Calculated properties

Calculations on In2Te3 in Cmc21 (+1% biaxial strain in the (001) plane) with r2SCAN+rVV10 yield a theoretical direct band gap of 0.744 eV. In the lab, unstrained In2Te3 (F-43m) shows a smallest direct gap of 1.14 eV (298 K).

With GW (G₀W₀@PBE), we obtain for LiCl in P63mc a theoretical direct band gap of 8.804 eV. Measurements on LiCl (NaCl structure, Fm-3m) find a band gap of 9.4 eV.

With evGW0@r2SCAN, we obtain for SnZrTi2S8 in P2/m a theoretical direct band gap of 1.544 eV.

With DD-r2SCANH, we obtain for KCN in Cc (at 0.5 GPa) a theoretical direct band gap of 10.16 eV.

With MGGAC, we obtain for AgAuS4 in P2/c (+3% biaxial strain in the (001) plane, other dimensions held) a theoretical direct band gap of 1.231 eV.

Calculations on ScI3 in P63/m with HSE06 (remark: doubtful: it relaxed to a cell whose proportions differ from the given one's by over 8%) yield a theoretical direct band gap of 2.784 eV.

Calculations on Hg2Pb3SSe4 in R3m with HSE06 yield a theoretical direct band gap of 1.065 eV.

With r2SCAN, we obtain for delafossite AlCuO2 in R-3m (+2% uniaxial strain along [0001]) a theoretical direct band gap of 2.876 eV.

Calculations on antifluorite SnK2Cl6 with PBEsol yield a theoretical direct band gap of 2.341 eV.

With r2SCAN+rVV10, we obtain for ScGe2SbTe5 in P3m1 a theoretical direct band gap of 0.424 eV.

Calculations on SnBePAs in Cc with HSE06 yield a theoretical direct band gap of 1.534 eV, an isotropic shear modulus μ (Hill approximation) of 51.83 GPa, a Young's modulus E in the Hill approximation of 126.3 GPa, a Voigt-Reuss-Hill Poisson ratio ν_VRH of 0.218, a longitudinal sound speed in the polycrystalline material of 5.561 km s⁻¹ and an aggregate shear-wave velocity VS of 3.339 km s⁻¹.

With PBEsol, we obtain for defect chalcopyrite Al2CdSe4 (+1.6% biaxial strain in the (001) plane) a theoretical direct band gap of 1.980 eV. In the lab, unstrained Al2CdSe4 (I-4) shows a band gap of 3.08 eV (13 K, optical energy gap).

Calculations on ZnSnPb2S4 in Pm (at 2 GPa) with GLLB-SC yield a theoretical direct band gap of 2.538 eV.

Calculations on MgCd2Zn3Te6 in Cm (-0.75% biaxial strain in the (010) plane) with GW (G₀W₀@r2SCAN) yield a theoretical direct band gap of 2.086 eV.

With HSE06+D3(BJ), we obtain for stibnite Sb2S3 in Pnma (-0.75% uniaxial strain along [001]) a theoretical direct band gap of 1.970 eV. In the lab, unstrained Sb2S3 (Pnma) shows a smallest direct gap of 1.72 eV (single crystal, direct, optical absorption).

Calculations on HfSr2Se4 in P21/m (on the lattice of Ba2HfSe4) with PBEsol yield a theoretical direct band gap of 2.061 eV.

Calculations on GaInAg2O4 in P-3m1 with PBEsol yield a theoretical direct band gap of 1.215 eV.

Calculations on SiGeS4 in I-4 with HSE12s yield a theoretical direct band gap of 3.968 eV.

With r2SCAN, we obtain for Ga2Ti6O in Fm-3m (remark: doubtful: the gap is so narrow that the bands may be crossed or inverted) a theoretical direct band gap of 0.206 eV.

With HISS, we obtain for ZrHf3O8 in Amm2 (+3% biaxial strain in the (001) plane, other dimensions held) a theoretical direct band gap of 6.601 eV.

Calculations on ZnSr2PAs in Cmc21 (at 4 GPa) with r2SCAN yield a theoretical direct band gap of 1.067 eV.

Calculations on CHI3 in P63 (at 3 GPa) with TASK yield a theoretical direct band gap of 2.784 eV.

Calculations on Ga4Ag4S6TeSe in P1 with HSE06 yield a theoretical direct band gap of 1.926 eV.

Calculations on Sc2O3 in C2/m with LDA yield a theoretical direct band gap of 3.852 eV. Experimentally, Sc2O3 (Ia-3) has a band gap of 6.0 eV (approximate).

With GW (G₀W₀@HSE06), we obtain for In2Cu2Te3S in C2 a theoretical direct band gap of 0.976 eV.

With TASK, we obtain for WCa3O6 in P21/c (+2.4% uniaxial strain along [100]) a theoretical direct band gap of 4.324 eV.

With HSE06, we obtain for Bi2GeO5 in Cmc21 (+2% biaxial strain in the (100) plane, other dimensions held) a theoretical direct band gap of 3.735 eV. Experiment gives Bi2GeO5 (orthorhombic, Cmc21) an optical gap of 3.35 eV (powder, nanostructure, from absorption edge near 370 nm, nanosheet microflowers, UV-vis diffuse reflectance).

With HSE06+D3(BJ), we obtain for C3H20N4O10 in Fmm2 (at 1 GPa) a theoretical direct band gap of 6.761 eV.

With HSE06, we obtain for NaHSe in P21/m (+2.25% shear strain between [001] and [010]) a theoretical direct band gap of 3.477 eV, a hole effective mass mh* harmonically averaged over directions of 0.699 m₀, a strain energy Es of 0.182 meV atom⁻¹ and a shear stress τ of 0.133 GPa.

With PBEsol, we obtain for HgNa4P2 in R-3m (+1.5% uniaxial strain along [0001]) a theoretical direct band gap of 0.969 eV.

With r2SCAN, we obtain for InGaSTe in Ima2 (at 3 GPa) a theoretical direct band gap of 0.350 eV.

With r2SCAN, we obtain for La2SiO5 in C2/c (-3% biaxial strain in the (001) plane) a theoretical direct band gap of 4.562 eV.